Calculations on MnAlB (C2/m) with PBEsol yield a volume of 10.2 Å³ per atom.
With PET-OMat-S (machine-learned potential), we obtain for MgPtIn (F-43m) a volume of 21.7 Å³ per atom.
With PBEsol, we obtain for Ir2PdSi2 (P4/mbm) a volume of 13.6 Å³ per atom.
Calculations on triclinic Co1 Fe2 Ni3 (P1) with PBEsol yield a volume of 10.7 Å³ per atom.
With PBEsol, we obtain for rhombohedral C3 Hf4 (R-3m) a volume of 13.9 Å³ per atom.
With r2SCAN+D3(BJ), we obtain for monoclinic Li1 O6 Si2 V1 (C2/c) a volume of 10.3 Å³ per atom. Experiment gives Li1 O6 Si2 V1 (C2/c) a volume of 10.33 Å³/atom (293 K, diffraction).
Calculations on monoclinic Rh1 Sn1 Te1 (P2_1/c) with r2SCAN+rVV10 yield a volume of 22.3 Å³ per atom.
With r²SCAN, we obtain for rhombohedral Ag1 In1 Pd2 Sc4 (R-3m) a volume of 19.5 Å³ per atom.